DFT results

## wurtzite ZnS, P = 4 GPa
r2SCAN results
atomic volume: 18.7 Å^3/atom
experiment: ZnS (P63mc) at ambient pressure: volume 19.81 Å³/atom (diffraction)